Computed values

Within r2SCAN+rVV10, C₆P₂O₅ (C2, #5) is found to have a volume of 12.0 Å³ per atom.
La₃Cr₂N₆ (I4/mmm, #139) (spin-unpolarized) was studied in PBE, where its volume equals 13.5 Å³ per atom.
PbVF₆ (Fm3̄m, #225) was studied in r2SCAN+U, where its volume equals 19.8 Å³ per atom.
KZr₂Ge₂Te₂ (I4/mmm, #139) was studied in r²SCAN, where its volume equals 24.8 Å³ per atom.
Within PBE, IrZnB (Fdd2, #43) is found to have a volume of 12.6 Å³ per atom.
CsAuAs (Cmce, #64) was studied in r²SCAN, where its volume equals 33.5 Å³ per atom.
Within r²SCAN, KLa₂NbO₆ (P3̄1m, #162) is found to have a volume of 21.3 Å³ per atom.
mercury tungstate (HgWO₄) (C2/c, #15) was studied in r2SCANh, where its volume equals 13.6 Å³ per atom. Experimentally, it has a volume of 13.47 Å³/atom (295 K, diffraction).
MnSnF4 (I41md) was studied in r2SCAN+U+rVV10, where its volume equals 15.6 Å³ per atom.
Within r²SCAN, FeNiSb₂ (Pnnm, #58) is found to have a volume of 18.1 Å³ per atom.
NaYGeO₄ (Cmcm, #63) was studied in PBE, where its volume equals 13.9 Å³ per atom.
Within r²SCAN, Hf₆Ir₈Be₈Si₇ (Fm3̄m, #225) is found to have a volume of 13.2 Å³ per atom.
ScRe₄Al₈ (I4/mmm, #139) was studied in r²SCAN, where its volume equals 15.9 Å³ per atom.
Within r²SCAN, europium(II) sulfate (EuSO₄) (I4̄2m, #121) is found to have a volume of 14.2 Å³ per atom.
Within PBE, ZrV₂B₂ (Cmmm, #65) is found to have a volume of 11.8 Å³ per atom.
Sc₅Ga₃ (R3̄m, #166) was studied in r²SCAN, where its volume equals 20.3 Å³ per atom.
Within r2SCAN+D4, P₄TeS₄ (P1, #1) is found to have a volume of 27.1 Å³ per atom.
YFeSi (P4/nmm, #129) was studied in r²SCAN, where its volume equals 18.3 Å³ per atom.
Li₂MnS₃ (C2/m, #12) was studied in PBE, where its volume equals 15.9 Å³ per atom.
CdNi₃O₆ (R3, #146) was studied in r2SCAN+U, where its volume equals 9.9 Å³ per atom.
Rb₂Zn₃Te₄ (Ibam, #72) was studied in r2SCAN+rVV10, where its volume equals 32.2 Å³ per atom.
Cu₂ZnTiS₄ (Pmn2₁, #31) was studied in r²SCAN, where its volume equals 18.9 Å³ per atom.
LaMg₂H₇ (P4₁2₁2, #92) was studied in r²SCAN, where its volume equals 9.6 Å³ per atom.
Within r2SCAN+rVV10, Cs2KNiO4 (P21/m) is found to have a volume of 20.6 Å³ per atom.
MnV₂Cl₆ (Pnn2, #34) was studied in r2SCAN+U+rVV10, where its volume equals 21.9 Å³ per atom.
Within r²SCAN, U4MoSi3 (I4/mcm) is found to have a volume of 19.6 Å³ per atom.
Cu₂HfTe₃ (C2/m, #12) was studied in PBE, where its volume equals 25.4 Å³ per atom. In experiments on Cu2HfTe3 (C2/m), the volume is 24.42 Å³/atom (diffraction).
hexagonal Sb2Te (P-3m1) was studied in PBE, where its volume equals 32.8 Å³ per atom.
ScBe₂ (P6/mmm, #191) was studied in PBE, where its volume equals 13.8 Å³ per atom.
Within PBE, B4CN4 (Amm2) is found to have a volume of 12.7 Å³ per atom.
Within r2SCAN+rVV10, Cs₂TcI₅ (P4/mmm, #123) is found to have a volume of 46.8 Å³ per atom.
Mn₂CoZnC (P4/mmm, #123) was studied in PBE, where its volume equals 11.1 Å³ per atom.